At the DFT (r2SCAN) level, ZrCr6Ge6 (space group P6/mmm) (-0.75% uniaxial strain along [0001]) shows a mean atomic volume of 13.7 Å³ per atom.

According to DFT (r2SCAN), Bi₂Sr₅OTe (space group P4/mmm) (at 1.5 gigapascals) has a mean atomic volume of 32.3 Å³ per atom.

At the PET-OMat-S (machine-learned potential) level, Fe₂Lu₂O₃Se₂ (space group I4/mmm) shows a mean atomic volume of 16.2 Å³ per atom.

At the rigid-ion Morse (force field) level, CaZn2O3 (space group P3m1) shows a mean atomic volume of 13.7 Å³ per atom.

According to SevenNet-0 (machine-learned potential), Ni₄Co₅WMo₂ (space group Pmm2) (at 2 gigapascals) has a mean atomic volume of 11.7 Å³ per atom.

According to DFT (PBEsol), Zn₄PbTe₅ (space group R-3m) (at 2 gigapascals) has a mean atomic volume of 23.7 Å³ per atom.

At the PET-OMat-S (machine-learned potential) level, V11Co (space group Immm) (+2.4% uniaxial strain along [001]) shows a mean atomic volume of 13.1 Å³ per atom.

At the HSE06+D3(BJ) level, 2H-TaSe2 (space group P63/mmc) shows a mean atomic volume of 20.7 Å³ per atom. In the lab, it shows a volume of 21.58 Å³/atom (diffraction).